Simulation summary

compound  symmetry  case  experiment  method  remark  result
Cu2CdSiS4  I-42m  -  -  PET-OMAD-S (machine-learned potential)  -  elastic constant C44 39.68 GPa; Poisson's ratio (Hill average) 0.342; longitudinal speed of sound in a polycrystal 5.235 km/s; transverse speed of sound in a polycrystal 2.567 km/s; elastic Debye temperature 323.7 K
Mn2Sn  No. 189  -  -  MACE-MPA-0 (machine-learned potential)  -  formation energy 0.2 eV per atom
Ga4AlP5  I-4m2  at 1.5 GPa  -  HSE06  doubtful  refractive index at 193 nm 2.103
InAl5PAs5  P3m1  -  -  LDA  -  calculated smallest direct gap 1.037 eV
MgIr2O6  Cmmm  -  -  r²SCAN  -  volume 11 Å³ per atom
Ne  No. 229  -  Ne (solid, Fm-3m): electron mass 0.5 m_e (from Wannier series of Xe impurity, impurity exciton spectra)  HSEsol  -  mean electron effective mass 0.77 electron masses
Cd3Zn5Se4Te4  R3m  -0.75% uniaxial strain along [0001]  -  Stillinger-Weber (force field)  -  energy relative to the unstrained cell 0.366 meV/atom; uniaxial stress, positive in tension -0.565 GPa
Rb2PdH6  Fm-3m  -1% biaxial strain in the (001) plane  -  HSE06  -  volume 17 Å³ per atom
Cs2CdSnTeSe3  No. 35  -  -  HSE06  -  formation energy -0.9 eV per atom
BiFeO3  P4mm  +2.4% uniaxial strain along [110]  unstrained BiFeO3 (R3c): volume 12.36 Å³/atom (296 K, diffraction)  r2SCAN+rVV10  -  volume 13 Å³ per atom
Nb3CrAl2C2  No. 156  -  -  r²SCAN  -  elastic constant C33 306.3 GPa; elastic constant C44 148.4 GPa; Poisson's ratio (Hill average) 0.234; longitudinal speed of sound in a polycrystal 7.490 km/s; transverse speed of sound in a polycrystal 4.416 km/s; elastic Debye temperature 609.2 K
C5H6N2O5  No. 2  +2.4% (001) biaxial strain  -  HSE06+D3(BJ)  doubtful  mean electron effective mass 5.81 electron masses
L12 TiPt3  Pm-3m  -1% uniaxial strain along [001]  -  PBEsol  -  density of states within about 0.2 eV of the Fermi level 0.452 states/eV per atom; mean Fermi velocity 2.477 10⁵ m/s; energy relative to the unstrained cell 1.018 meV/atom; uniaxial stress, positive in tension -2.340 GPa
Al2SeS  P21/m  -  -  r2SCAN+D3(BJ)  doubtful  Poisson's ratio (Hill average) 0.250
IrRh6Zn  No. 123  -  -  r2SCAN+SOC  doubtful: the average over energy may be far from the value at the Fermi level itself, and can even change the other way  density of states within about 0.2 eV of the Fermi level 0.927 states/eV per atom
MoPt2-type VPt2  No. 71  -  volume 14.39 Å³/atom (diffraction)  HSE06  -  volume 14 Å³ per atom